Calculated properties

Crystal; Space group; Case; Functional; Remark; Result; experimental value
Rb4CuSi2O7; P-1; -; DSH; -; "computed widest gap near the Fermi level 6.686 eV; computed gap between filled and empty levels 6.686 eV; largest spin moment on one atom 0.864 μB"; -
RbMnI3; P63/mmc; Cu incorporated on the Mn sublattice, 1 out of 6; PBE0; -; "computed widest gap near the Fermi level 2.820 eV; net spin moment of the cell 4 μB; largest spin moment on one atom 4.523 μB"; -
coesite (SiO2); C2/c; Se incorporated on the Si sublattice (site 2 of 2), 1 out of 8; vdW-DF2; -; "computed widest gap near the Fermi level 3.891 eV; computed gap between filled and empty levels 3.891 eV"; undoped SiO2 (phase not stated): band gap 9.0 eV (indirect)
ordered Sn0.8Ge0.2S0.8Se1.2; P3m1; neutral S vacancy (site 1 of 4), 45 atoms per supercell; HSE06+D3(BJ); doubtful: the cell, or its vacuum, may be too small for this result; "computed widest gap near the Fermi level 0.972 eV; computed gap between filled and empty levels 0.972 eV"; -
Cd2GeAs4; Pnma; -; HSEsol; -; "computed widest gap near the Fermi level 0.601 eV; computed gap between filled and empty levels 0.601 eV"; -
chalcopyrite CuGaSe2; -; Ni incorporated on the Ga sublattice, 1 out of 10; DFT (r2SCAN); -; "computed widest gap near the Fermi level 0.328 eV; computed gap between filled and empty levels 0.000 eV"; undoped CuGaSe2 (chalcopyrite, I-42d): band gap 1.7 eV (direct)
CdZnSiO4; Cm; neutral Zn vacancy (6-fold site), 28 atoms per supercell; hybrid DFT (HSE06); -; "computed widest gap near the Fermi level 1.870 eV; computed gap between filled and empty levels 0.059 eV; net spin moment of the cell 2 μB; largest spin moment on one atom 0.532 μB"; -
tetragonal SrTiO3; -; Pd incorporated on the Ti sublattice, 1 out of 8; hybrid DFT (HSE06); -; "computed widest gap near the Fermi level 2.574 eV; computed gap between filled and empty levels 2.574 eV"; undoped SrTiO3 (perovskite, I4/mcm): band gap 3.22 eV (single crystal, 8 K, photoluminescence)
ZnO; F-43m; As incorporated on the Zn sublattice, 1 out of 16; WC; -; "computed widest gap near the Fermi level 1.132 eV; computed gap between filled and empty levels 0.000 eV"; undoped ZnO (zinc blende, F-43m): band gap 3.27 eV
theta-Al2O3; C2/m; Nb substituting for Al (6-fold site), 1 in 12; r2SCAN+rVV10; -; "computed widest gap near the Fermi level 3.398 eV; computed gap between filled and empty levels 0.788 eV"; undoped Al2O3 (θ, C2/m): band gap 7.4 eV
Na2PbGeSe4; Cm; -; hybrid DFT (HSE06); -; "computed widest gap near the Fermi level 2.172 eV; computed gap between filled and empty levels 2.172 eV"; -
RbLiCrO4; P31c; -; hybrid DFT (HSE06); -; "computed widest gap near the Fermi level 4.435 eV; computed gap between filled and empty levels 4.435 eV"; -
La3LuO6; R-3; S substituting for O (site 1 of 2), 1 in 24; hybrid DFT (HSE06); -; "computed widest gap near the Fermi level 4.854 eV; computed gap between filled and empty levels 4.854 eV"; -
SrZnO2; Pna21; -; B3LYP; -; "computed widest gap near the Fermi level 3.945 eV; computed gap between filled and empty levels 3.945 eV"; SrZnO2 (Pnma): band gap 3.95 eV (nanostructure, optical absorption edge)
ordered Cd0.375Zn0.625Te; P1; Cl incorporated on the Te sublattice (site 7 of 8), 1 out of 16; DFT (r2SCAN); -; "computed widest gap near the Fermi level 1.162 eV; computed gap between filled and empty levels 0.000 eV"; -
TlInBr3; R3; Ga incorporated on the Tl sublattice (site 1 of 2), 1 out of 6; hybrid DFT (HSE06); -; "computed widest gap near the Fermi level 2.350 eV; computed gap between filled and empty levels 2.350 eV"; -
ordered Sc0.75Al0.25N; P2/m; -; hybrid DFT (HSE06); -; "computed widest gap near the Fermi level 1.271 eV; computed gap between filled and empty levels 1.271 eV"; -
CaIrO3-type MgSiO3; -; B incorporated on the Si sublattice, 1 out of 12; BEEF-vdW; -; "computed widest gap near the Fermi level 4.661 eV; computed gap between filled and empty levels 0.198 eV"; undoped MgSiO3 (enstatite, Pbca): band gap 8.8 eV (300 K, normal-incidence specular reflectance)
orthorhombic PbZrO3; -; Ti incorporated on the Zr sublattice, 1 out of 8; r2SCAN0+SOC; -; "computed widest gap near the Fermi level 4.630 eV; computed gap between filled and empty levels 4.630 eV"; -
SrAl4O7; C2/c; Rb incorporated on the Sr sublattice, 1 out of 4; DFT (r2SCAN); -; "computed widest gap near the Fermi level 4.278 eV; computed gap between filled and empty levels 0.525 eV"; SrAl4O7 (C2/c): optical gap 5.11 eV (powder, doped with 15% Dy3+, combustion synthesis, UV absorption)
Ag3CuF8; R-3m; -; PBE0; -; "computed widest gap near the Fermi level 2.684 eV; largest spin moment on one atom 1.173 μB"; -
CdIn2O4; I41/amd; Cr substituting for In, 1 in 8; hybrid DFT (HSE06); doubtful; computed widest gap near the Fermi level 2.205 eV; -
Cd6HgS5Se2; R3m; neutral Cd vacancy (site 6 of 6), 42 atoms per supercell; DFT-PBEsol; -; "computed widest gap near the Fermi level 0.481 eV; computed gap between filled and empty levels 0.000 eV"; -
Cs3H2Br; P-3m1; -; AM05; -; "computed widest gap near the Fermi level 2.762 eV; computed gap between filled and empty levels 2.762 eV"; -